According to RPBE, Ba<sub>3</sub>ZrTi<sub>2</sub>O<sub>9</sub> in #25 (remark: doubtful) has a hole effective mass (harmonic mean over directions) of 1.363 mₑ.

At the revPBE level, Sn3SiO8 in Immm shows a hole effective mass (harmonic mean over directions) of 1.548 mₑ, a modulus of rigidity (Hill average) of 75.28 GPa, an E<sub>Hill</sub> of 195.7 GPa, a VRH Poisson's ratio of 0.300 and a longitudinal sound speed in the polycrystalline material of 6.641 km/s.

At the DFT-PBE level, GaIn2BP4 in Pm (+4.5% shear strain between [010] and [001]) (remark: doubtful: the gap is so narrow that the bands may be inverted) shows a hole effective mass (harmonic mean over directions) of 0.212 mₑ.

According to DFT-PBE, HfZr3S8 in P1 (-1.6% uniaxial strain along [100]) has a hole effective mass (harmonic mean over directions) of 0.446 mₑ, an energy difference ΔE with respect to the unstrained lattice of 1.374 meV per atom and a uniaxial tensile stress (negative in compression) of -1.199 GPa.

According to PW91, In<sub>2</sub>AlN<sub>3</sub> in #119 has a hole effective mass (harmonic mean over directions) of 0.175 mₑ.

According to DFT (r2SCAN), YAgSe<sub>2</sub> in #19 has a hole effective mass (harmonic mean over directions) of 0.562 mₑ.

According to GLLB-SC, GaPO<sub>4</sub> in #82 (remark: doubtful) has a hole effective mass (harmonic mean over directions) of 5.382 mₑ.

At the DFT-PBE level, KLaTi<sub>2</sub>O<sub>6</sub> in #225 (remark: doubtful) shows a hole effective mass (harmonic mean over directions) of 1.274 mₑ, an elastic stiffness c11 of 319.4 GPa, a VRH Poisson's ratio of 0.253 and a longitudinal sound speed in the polycrystalline material of 7.902 km/s.

At the DFT-PBE level, Na2ZnSiO4 in Pc (+2.4% biaxial strain in the (001) plane) (remark: doubtful) shows a hole effective mass (harmonic mean over directions) of 5.040 mₑ.

According to PW91, α-Si3N4 in P31c (-1.5% uniaxial strain along [0001]) has a hole effective mass (harmonic mean over directions) of 1.323 mₑ.

According to DFT-PBEsol, La<sub>2</sub>Zr<sub>2</sub>O<sub>7</sub> pyrochlore (ε_[001] = -0.8%, uniaxial) has a hole effective mass (harmonic mean over directions) of 0.818 mₑ, an energy difference ΔE with respect to the unstrained lattice of 0.660 meV per atom and a uniaxial tensile stress (negative in compression) of -1.702 GPa.

At the mBJ level, BaSrZr<sub>2</sub>O<sub>6</sub> in #63 (remark: doubtful) shows a hole effective mass (harmonic mean over directions) of 2.453 mₑ.

At the BLYP level, alpha-B<sub>6</sub>O (remark: doubtful) shows a hole effective mass (harmonic mean over directions) of 0.562 mₑ.

According to DFT-PBEsol, Ba<sub>3</sub>ZrHf<sub>2</sub>O<sub>9</sub> in #164 (remark: doubtful) has a hole effective mass (harmonic mean over directions) of 1.154 mₑ.

At the DFT-PBE level, Ca2HfZrO6 in P4/mmm (remark: doubtful) shows a hole effective mass (harmonic mean over directions) of 1.329 mₑ.

Experimentally, unstrained MnS (Fm-3m) has an ordered moment of 4.54 μB (powder, for Mn, 4.2 K, neutron diffraction). At the DFT (LDA) level, MnS in #36 (uniaxial ε_[100] = +1.5%, ε<sub>⊥</sub> = 0) shows a hole effective mass (harmonic mean over directions) of 1.191 mₑ and a max. atomic spin moment m<sub>s</sub> of 3.748 Bohr magnetons.

According to DFT-PBEsol, CsH2PO4 in P21/m (+2.25% shear strain between [001] and [010]) (remark: doubtful) has a hole effective mass (harmonic mean over directions) of 5.554 mₑ.

At the DFT-PBE level, SnGeSiS6 in P2 shows a hole effective mass (harmonic mean over directions) of 1.231 mₑ.

At the DFT (LDA) level, YGaN<sub>2</sub> in #115 shows a hole effective mass (harmonic mean over directions) of 1.339 mₑ.

At the DFT-PBEsol level, Zn<sub>4</sub>Si<sub>3</sub>GeN<sub>8</sub> in #1 (remark: doubtful) shows a hole effective mass (harmonic mean over directions) of 1.652 mₑ.

At the DFT-PBE level, InAlPSb in #160 (under 3 GPa) shows a hole effective mass (harmonic mean over directions) of 0.159 mₑ.

At the DFT-PBEsol level, Sc<sub>2</sub>GeSiO<sub>7</sub> in #8 (remark: doubtful) shows a hole effective mass (harmonic mean over directions) of 2.916 mₑ.

According to DFT-PBEsol, LaSc<sub>5</sub>GaN<sub>7</sub> in #8 has a hole effective mass (harmonic mean over directions) of 0.736 mₑ.

According to DFT (r2SCAN), RbLiTaNbO6 in R3m has a hole effective mass (harmonic mean over directions) of 1.609 mₑ.

At the revPBE level, ScAlO<sub>3</sub> in #161 shows a hole effective mass (harmonic mean over directions) of 1.125 mₑ.

According to DFT-PBEsol, RbAu<sub>3</sub>Se<sub>2</sub> in #164 (+3.6% (0001) biaxial strain) has a hole effective mass (harmonic mean over directions) of 0.440 mₑ, an energy difference ΔE with respect to the unstrained lattice of 4.685 meV per atom and an average in-plane stress (tensile positive) of 0.708 GPa.

According to PBE+D3(BJ), MoSSe in #187 (+4.5% shear, axes [11-20] and [1-100]) has a hole effective mass (harmonic mean over directions) of 0.786 mₑ, an energy difference ΔE with respect to the unstrained lattice of 9.398 meV per atom and a shearing stress of 3.610 GPa.

According to PBE+U, TiVO4 in P21/m (remark: doubtful) has a hole effective mass (harmonic mean over directions) of 5.309 mₑ.

At the DFT (LDA) level, MgAl2SnO6 in R32 (at 4 GPa) shows a hole effective mass (harmonic mean over directions) of 0.705 mₑ.

At the r²SCAN+D3(BJ) level, Rb<sub>4</sub>GaVF<sub>12</sub> in #164 (ε_[0001] = -1.5%, uniaxial) (remark: doubtful) shows a hole effective mass (harmonic mean over directions) of 6.522 mₑ.

According to DFT-PBEsol, MnTiO3 in Imma (remark: not the ground state; doubtful: the gap is so narrow that the bands may be inverted) has a hole effective mass (harmonic mean over directions) of 1.317 mₑ.

According to PBEsol+D3, Au<sub>2</sub>O<sub>3</sub> in #43 has a hole effective mass (harmonic mean over directions) of 2.031 mₑ.